Calculations on Ga3AlN4 [P-43m] (-1% uniaxial strain along [111]) with DFT-PBE yield a low-frequency dielectric constant of 10.1.
With GW (G0W0 from PBE), we obtain for ZnO (zinc oxide) [F4̄3m] a calculated electronic band gap of 1.69 eV. In experiments on ZnO (F-43m), the band gap is 3.27 eV (zinc blende).
Calculations on NaZn2Ge2 [I4/mmm] (+1% uniaxial strain along [001]) with DFT (LDA) yield a density of electronic states g(E) within roughly 0.2 eV on either side of the Fermi level of 0.182 states/eV per atom, an elastic strain energy of 0.564 meV per atom and a tension-positive uniaxial stress of 1.297 GPa.
With DFT-PBEsol, we obtain for GeSi₁₁ [C2] (strained +0.75% in shear between [100] and [010]) a calculated Eg^dir of 0.519 eV.
With PET-MAD-S 1.6 (machine-learned potential), we obtain for ZrTi₂MoN₄ (zirconium titanium molybdenum nitride) [R3m] (remark: without LO-TO splitting) a highest optical phonon frequency at Γ of 566 1/cm.
Calculations on TiSnS₄ (titanium tin sulfide) [Imma] (uniaxial strain ε = +1% along [010]) with DFT-PBE yield a V/N of 22.6 Å³/atom.
Calculations on CdZn3Se4 [Pmm2] (+1.2% biaxial strain in the (100) plane) with DFT-PBE yield a direction-averaged hole mass mh (harmonic mean) of 0.198 m₀, an elastic strain energy of 1.953 meV per atom and a mean in-plane normal stress in the tension-positive convention of 1.197 GPa.
With MACE-MPA-0 (machine-learned potential), we obtain for GeBiSbSe₄ [I4̄m2] (remark: without LO-TO splitting) a highest optical phonon frequency at Γ of 150 1/cm.
With DFT-PBE, we obtain for WZ InAs a V/N of 29.4 Å³/atom. Measurements on InAs (F-43m) find a volume of 27.79 Å³/atom (diffraction).
Calculations on tiemannite (HgSe) with DFT-r2SCAN yield a Voigt–Reuss–Hill shear modulus of 13.61 GPa, an E_Hill of 37.43 GPa, a C11 of 59.46 GPa, a C12 of 45.38 GPa, a C44 of 21.11 GPa and a ν_VRH of 0.375. Measurements on it find a shear modulus of 14.8 GPa (isotropic average of measured elastic constants), a C11 of 69 GPa (0 K, 10 MHz ultrasonic pulse-echo), a C12 of 51 GPa (single crystal), a C44 of 22 GPa (at 300 K, by pulse-echo sound-velocity measurements) and a Poisson's ratio of 0.361 (isotropic average of measured elastic constants).
With DFT-PBE, we obtain for VPt7Si5Ge3 [Pm] a heat of formation of -0.51 eV atom⁻¹.
Calculations on Li₂TaNbO₆ (lithium tantalum niobium oxide) [R3] ((0001) biaxial strain, ε = +1.6%) with HSE06@PBE yield a calculated electronic band gap of 5.50 eV.
With rVV10, we obtain for NiO [P4/nmm] a density of electronic states g(E) within roughly 0.4 eV on either side of the Fermi level of 0.856 states/eV per atom, a spin polarisation of the electronic states near the Fermi level of -12.70 %, a Voigt–Reuss–Hill shear modulus of 29.44 GPa, an E_Hill of 79.39 GPa, a C11 of 352.8 GPa and a C12 of 87.89 GPa. In the lab, NiO (Fm-3m) shows a shear modulus of 90.77 GPa (single crystal, 298 K) and a Young's modulus of 231.9 GPa (single crystal, 298 K).
Calculations on Fe₂Al intermetallic [Cmmm] with DFT-PBEsol yield a calculated electronic band gap of 0.00 eV.
With DFT-PBEsol, we obtain for HgZnSeTe [P2] (+3% biaxial strain in (001), no Poisson relaxation) an elastic strain energy of 13.06 meV per atom and a mean in-plane normal stress in the tension-positive convention of 2.633 GPa.
Calculations on fluorite CdF₂ (cell parameters taken from CaF₂) with SevenNet-0 (machine-learned potential) yield a polycrystalline longitudinal sound velocity of 4.237 km s⁻¹, an isotropic aggregate VS of 1.728 km s⁻¹ and a Debye temperature derived from elastic moduli of 241.6 K. In the lab, unstrained CdF2 (fluorite, Fm-3m) shows a longitudinal speed of sound of 4.829 km/s (295 K, Hill average of single-crystal constants, ultrasonic pulse), a transverse speed of sound of 2.26 km/s (295 K, Hill average of single-crystal constants, ultrasonic pulse) and a Debye temperature of 321.9 K (295 K, from elastic constants, Hill average of single-crystal constants, ultrasonic pulse).